First-principles data

When intermetallic Ag₉Cu in Pmmm is calculated with EAM (force field) (remark: doubtful: it relaxed to a cell whose proportions differ from the given one's by over 8%), the bulk modulus B is 109 GPa.
We ran DFT (r2SCAN) on Ba3SiO in Imma and found that its bulk modulus B is 42 GPa.
We ran MACE-MPA-0 (machine-learned potential) on La6Al2NO in Fm-3m and found that its bulk modulus B is 66 GPa.
We ran MACE-MPA-0+D3(BJ) (machine-learned potential) on HgMg4Se2Te3 in R3m and found that its bulk modulus B is 45 GPa.
When Sc5Co4In in P4/mmm is calculated with SevenNet-l3i5 (machine-learned potential), the bulk modulus B is 91 GPa.
When Li₃YAs₂ (lithium yttrium arsenide) in P3̄m1 is calculated with SevenNet-l3i5 (machine-learned potential), the bulk modulus B is 56 GPa.
When CaTi2O4-type magnesium aluminum oxide is calculated with DFT (PBEsol), the bulk modulus B is 208 GPa. Experiment gives it a bulk modulus of 204 GPa (powder, X-ray diffraction in a helium-loaded diamond anvil cell).
When ordered NbCo₂Al₀.₅Ga₀.₅ in I4̄m2 is calculated with PET-OMat-S (machine-learned potential), the bulk modulus B is 184 GPa.
When TiWO₅ (titanium tungsten oxide) in Pmc2₁ is calculated with DFT (PBEsol), the bulk modulus B is 31 GPa.
When intermetallic FeNi₂ in P3̄m1 is calculated with EAM (force field), the bulk modulus B is 155 GPa.
When KZnCoH6 in P312 is calculated with DFT (r2SCAN), the bulk modulus B is 41 GPa.
When intermetallic CrCu₄Rh₂Pd in P4̄m2 is calculated with PET-OMat-S (machine-learned potential), the bulk modulus B is 159 GPa.
We ran DFT (PBEsol) on ordered PdS₀.₅Se₀.₅ in P4̄m2 and found that its bulk modulus B is 103 GPa.
When ordered AlSb₀.₈As₀.₂ in R3̄m is calculated with DFT (r2SCAN), the bulk modulus B is 70 GPa.
When V2Ta3Si4 in P21/c is calculated with PET-OMat-S (machine-learned potential), the bulk modulus B is 190 GPa.
We ran EAM (force field) on intermetallic Co₂PtAl₄ in Imm2 (remark: doubtful: it relaxed to a cell whose proportions differ from the given one's by over 8%) and found that its bulk modulus B is 121 GPa.